PET-OMAD-S (machine-learned potential) run on TaSiAs (P4/nmm) finished: shear modulus (Hill average) = 94.72 GPa, Young's modulus (Hill average) = 237.9 GPa, elastic constant C11 = 242.2 GPa, elastic constant C12 = 125.4 GPa, elastic constant C13 = 104.5 GPa, elastic constant C33 = 311.1 GPa
PET-OMAD-S (machine-learned potential) run on LuAg2 (I4/mmm) finished: shear modulus (Hill average) = 34.70 GPa, Young's modulus (Hill average) = 92.15 GPa, elastic constant C11 = 109.0 GPa, elastic constant C12 = 85.26 GPa, elastic constant C13 = 67.53 GPa, elastic constant C33 = 146.8 GPa
PBEsol run on B2 RuSc, -1% biaxial strain in the (001) plane (remark: doubtful: the k-mesh, or the interpolation on it, may be too coarse) finished: phonon-limited resistivity at 300 K = 7.7 μΩ cm
LDA run on ZnSiN2 (R-3m), -1.6% biaxial strain in the (0001) plane finished: mean electron mass = 0.45 m_e
AM05 run on LaLi3 (Pm-3m, cubic) (remark: doubtful: the cell and its end members may not have kept one structure) finished: energy of mixing from La and Li in the Fm-3m structure = 299.6 meV/atom
PBEsol run on alpha-gallium(III) nitride, +0.8% biaxial strain in the (11-20) plane finished: transverse speed of sound in a polycrystal = 4.198 km/s, elastic Debye temperature = 615.1 K; vs lab value: unstrained GaN (P63mc): transverse speed of sound = 4.444 km/s (single crystal, average of measured single-crystal elastic constants); unstrained GaN (wurtzite, P63mc): Debye temperature = 600 K
RPBE run on yttrium thiophosphate (I-4, tetragonal) finished: mean electron mass = 1.42 m_e
PET-MAD-S 1.6 (machine-learned potential) run on zinc-blende boron phosphide (F-43m, cubic) finished: mean lattice thermal conductivity at 300 K = 477.2 W/(m K), mean lattice thermal conductivity at 300 K with a single isotope of each element = 527.9 W/(m K); vs lab value: thermal conductivity = 4.6 W/(cm K) (zincblende)
LDA run on CaAlSiH (P3m1), -3% biaxial strain in the (0001) plane, other dimensions held (remark: doubtful: the gap is so narrow that the bands may be inverted) finished: mean electron mass = 0.41 m_e
PBEsol run on CN2TaW2 (P-6m2, hexagonal), on the lattice of TaNb2CN2 finished: phonon-limited resistivity at 300 K = 20.8 μΩ cm
PBEsol run on Al3Cu2Ir (P4/mmm, tetragonal) finished: density = 8.470 g/cm³, mean distance to the nearest neighbour = 2.566 Å, lattice constant a = 3.011 Å, lattice constant c = 8.656 Å, mean distance from the Ir site to its 8 nearest neighbours = 2.591 Å
r²SCAN run on TaMoCO (P3m1), on the lattice of TaMoCN finished: density of states within about 0.2 eV of the Fermi level = 0.509 states/eV per atom, mean Fermi velocity = 4.051 10⁵ m/s